Simulation summary

crystal	space group	case	method	remark	average volume per atom [Å³ per atom]	measured
ScBiSb2S3Te3	Pm	-	PET-MAD-S 1.6+D3(BJ) (machine-learned potential)	-	28.5	-
Ni4PdCoPt2Si4	Amm2	-0.5% isotropic strain within the (001) plane	PBEsol	-	12.0	-
Pt9Zr2Mg	P4/mmm	-	EAM (force field)	-	16.9	-
In2AuIrMg4	P-6m2	-	mBEEF	-	19.6	-
ordered Sc1.5In0.5N	P6_3/mmc	-	PET-OMat-S (machine-learned potential)	-	15.4	-
ZrHf5O3	R3	-	LDA	-	14.7	-
Zn3PbSSe3	Pmm2	uniaxial [010] strain of +0.5%	PET-MAD-S 1.6 (machine-learned potential)	-	25.2	-
ordered Hg0.2Zn0.8S0.4Te0.6	Cm	-	PBEsol	-	25.3	-
PdPt7	Fm-3m	+2.25% isotropic strain within the (001) plane	TM	-	15.2	-
ordered Ru3Al2Si0.5Ge0.5	C2/m	uniaxial [100] strain of -1%	SevenNet-0 (machine-learned potential)	-	13.4	-
PtZrSe3Te	Pm	-	rev-vdW-DF2	-	23.9	-
PdCo2PtIn2	P3m1	-	r2SCAN	-	15.8	-
FeLaO3	Imma	-1.6% isotropic strain within the (001) plane	PBEsol	doubtful	10.9	unstrained FeLaO3 (Pnma): volume 12.10 Å³/atom (50 K, diffraction)
InZn3Ca	I4mm	+2% isotropic strain within the (100) plane	MACE-MPA-0 (machine-learned potential)	-	21.9	-
W2V5	R-3m	-	HISS	-	13.7	-
AlNiLa2O6	R-3	magnetic moments reversed on every other (10-10) plane	PBEsol	-	11.0	-
CoHf2	I4/mcm	-	r2SCAN	-	17.7	-
NiTa6As2	P-62m	-	SevenNet-l3i5 (machine-learned potential)	-	16.7	-
GaMnO3	P6_3/mmc	-	MACE-MPA-0 (machine-learned potential)	-	11.0	-
Sn2IrMg	Cmcm	uniaxial [001] strain of +3%	PET-OMat-S (machine-learned potential)	-	21.1	-
Zn5Ag	Cmmm	-	HSE06	-	15.3	-
NiAs-type PtSn	P63/mmc	-	r2SCAN	-	20.3	volume 19.78 Å³/atom (diffraction)
SnSeO5	C2/c	under an applied pressure of 3 GPa	CHGNet 0.3.0 (machine-learned potential)	-	14.0	-
Sn3HfS3Se5	P3m1	-	LDA	-	23.2	-
Ca2MgPt4Ge3	P-4m2	-	HSE06	-	19.1	-
CaC2-III	C2/m	-	PET-MAD-S 1.6 (machine-learned potential)	-	16.5	CaC2 (P-1): volume 16.32 Å³/atom (diffraction)
ordered RbAg3Sn0.5Ge0.5	R3m	-	r2SCAN	-	26.9	-
Cu2CaO2	I4_1/amd	-	rigid-ion Morse (force field)	doubtful: it relaxed to a cell whose proportions differ from the given one's by over 8%	11.4	-
Ga2Cu3Ag3	Pmmm	-	r²SCAN+SOC	-	14.6	-
La2AsN	P4/mmm	uniaxial [110] strain of +2.4%	r2SCAN	-	25.1	-
ordered RuGe0.5Si0.5	P2_1	-1.2% isotropic strain within the (010) plane	PET-OMAD-S+D3(BJ) (machine-learned potential)	-	12.9	-
Hf5ZrMnZn5	Imm2	-	r2SCAN	-	17.4	-